Computed values

We ran r2SCAN+SOC on CaLaPdCu (Pm) and found that its density of states N(E) averaged over approximately E_F ± 0.4 eV is 0.645 states/eV per atom.
We ran HISS on the As_Ge defect in Y5Ge3C (P6_3/mcm) (substitution level 1/12) and found that its density of states N(E) averaged over approximately E_F ± 0.4 eV is 0.308 states/eV per atom.
We ran DFT-LDA on MgVO2 (I41/amd) and found that its maximum local spin moment is 2.644 Bohr magnetons.
When Y4BiTe3 (Cmmm) is calculated with r²SCAN, the bulk elastic modulus is 64 GPa.
We ran GGA-PBEsol on TiRhCu4 (F-43m) and found that its cell volume per atom is 12.3 Å^3/atom.
We ran HSE on the (11-20) face of Rb2K2BeAs2 (R-3m) (t_film = 5.7 Å) and found that its electron affinity (EA) is 1.23 eV.
We ran MACE-MPA-0 (machine-learned potential) on the (11-20) face of Hf2Ti2C3N (R-3m) (t_film = 6.3 Å) and found that its surface energy is 2.88 J m-2.
When Ta2NbW2Mo4 (C2/m) is calculated with MACE-MPA-0 (machine-learned potential), the E_form is -0.13 eV per atom.
We ran TASK on the neutral Nb_i defect in LiBa5Nb4O15 (R-3m) (25 atoms/cell) and found that its density of states N(E) averaged over approximately E_F ± 0.4 eV is 0.274 states/eV per atom.
We ran HSE on the neutral V_As defect (8-fold site) in Sr2Ag4SbAs3 (P-4m2) (30-atom supercell, referenced to the pure elements) (remark: doubtful: it includes the strain energy of another functional's geometry) and found that its formation enthalpy is 0.12 eV.
When Ti substituting for Hf in Hf4Mn (I4/m) (1 in 20) is calculated with GGA-PBEsol, the density of states N(E) averaged over approximately E_F ± 0.4 eV is 1.015 states/eV per atom.
When a neutral Zr vacancy in Zr4IrGa (P4/mcc) (24-atom cell, from the pure elements) is calculated with GGA-PBEsol, the formation enthalpy is 2.95 eV.
We ran r²SCAN on the (10-10) surface of AuCrTe2 (R-3m) (10.3 Å film) and found that its total magnetic moment per atom is 0.79 Bohr magnetons per atom.
We ran optB88-vdW on the (11-20) face of CoAl5 (P-3m1) (t_film = 8.4 Å) and found that its degree of spin polarisation around E_F is -25.58 % and its maximum local spin moment is 0.825 Bohr magnetons.
We ran HISS on the Cd_In defect in Y3Rh2AuIn3 (P-62m) (doped with 5.56% cadmium) and found that its density of states N(E) averaged over approximately E_F ± 0.4 eV is 0.499 states/eV per atom.
When a neutral Sn vacancy (next to 3 S and 3 Se) in TiSn3S6Se2 (P-3m1) (36-atom cell, from the pure elements) is calculated with r²SCAN (remark: doubtful: it includes the strain energy of another functional's geometry), the formation enthalpy is 1.97 eV.
When As substituting for Si in HfWSi (Pnma) (1 in 8) is calculated with SCAN+rVV10, the density of states N(E) averaged over approximately E_F ± 0.4 eV is 0.403 states/eV per atom.
When the (1 0 0) face of YbCuAs2 (P4/nmm) (t_film = 3.9 Å) is calculated with HSE (remark: doubtful: it includes the strain energy of another functional's geometry), the surface energy is 0.67 J m-2.
We ran DFT-LDA on the neutral V_Mg defect in ordered Ba0.5Sr0.5Mg2 (F-43m) (24-atom supercell, referenced to the pure elements) (remark: doubtful: it includes the strain energy of another functional's geometry) and found that its formation enthalpy is 1.24 eV.
We ran HSE on the (1 0 0) face of ScRhAu2 (I-4m2) (t_film = 6.1 Å) and found that its work function φ is 4.14 eV.
When V3FePt12 (P4/mmm) is calculated with MACE-MPA-0 (machine-learned potential), the bulk elastic modulus is 253 GPa.
When the Y_Ba defect in laurionite-type BaHOI (substitution level 1/8) is calculated with HSE, the calculated maximum bandgap in the neighbourhood of the Fermi energy is 3.855 eV, the calculated energy gap between occupied and unoccupied states is 0.775 eV and the net spin magnetic moment per cell is 1 Bohr magnetons.
When the neutral O_i defect in HfNb2IrO8 (Cmmm) (24 atoms/cell) is calculated with r²SCAN, the largest displacement magnitude among host-lattice atoms is 1.144 Å.
When the (110) surface of GeSi3 (I-42d) (15.5 Å film, hydrogen-capped) is calculated with r²SCAN, the calculated band gap is 1.08 eV.
When a (110)-cut slab of Mg2AuAg (thickness ≈ 9 Å, Cd substituted for the outermost Ag) is calculated with HSEsol (remark: doubtful), the density of states N(E) averaged over approximately E_F ± 0.2 eV is 0.274 states/eV per atom.
We ran DFT-LDA on the (0 1 0) face of MgSn2Sb2 (Cmc2_1) (t_film = 8.6 Å) (remark: doubtful: it includes the strain energy of another functional's geometry) and found that its surface energy is 0.39 J m-2.
We ran rVV10 on the Br_Se defect (next to 1 Mo and 2 W) in W2TiMoSe8 (Pmm2) (substitution level 1/16) and found that its density of states N(E) averaged over approximately E_F ± 0.4 eV is 0.421 states/eV per atom.
We ran HSE on the Ge_Si defect (site 4 of 6) in Si11C (P-4m2) (substitution level 1/44) and found that its density of states N(E) averaged over approximately E_F ± 0.4 eV is 0.021 states/eV per atom.
When the Be_Mg defect in MgMoN2 (P6_3/mmc) (substitution level 1/8) is calculated with r²SCAN, the lattice constant a is 2.901 Å, the cell parameter along the c axis is 10.47 Å, the average distance from the impurity site to the 6 nearest atoms is 2.145 Å and the atomic volume change ΔΩ/Ω_0 is -1.058 %.
When KCrS2 (R3m) is calculated with HSE12s, the calculated maximum bandgap in the neighbourhood of the Fermi energy is 2.578 eV, the calculated energy gap between occupied and unoccupied states is 2.578 eV and the maximum local spin moment is 3.082 Bohr magnetons. Experimentally, KCrS2 (R-3m) has an ordered moment of 3.04 μB (powder, for Cr, neutron diffraction).
When MnFe6Al5 (Cmmm) is calculated with SevenNet-l3i5 (machine-learned potential), the cell volume per atom is 11.8 Å^3/atom.
When NbRh (P2/m) is calculated with BEEF-vdW, the density of states N(E) averaged over approximately E_F ± 0.4 eV is 0.981 states/eV per atom.